Computed values

When KHCl$_2$ (space group I4/mcm) is calculated with HSE06, the electron band mass is 0.41 mₑ.
We ran revTPSS on VCrB$_2$ (space group Amm2) (+1.5% isotropic strain within the (001) plane) and found that its D(E) averaged from about 0.2 eV below to about 0.2 eV above E$_F$ is 0.571 states/eV per atom and its average Fermi velocity is 3.426 10⁵ m/s.
When Hf$_3$Rh$_5$ (space group Pbam) is calculated with BLYP, the atomic volume is 17.2 Å3/atom. As measured, Hf3Rh5 (Pbam) has a volume of 15.90 Å³/atom (diffraction).
When Co$_2$PtPdSi$_2$ (space group P-4m2) is calculated with rSCAN, the formation energy from the elements is -0.39 eV/atom.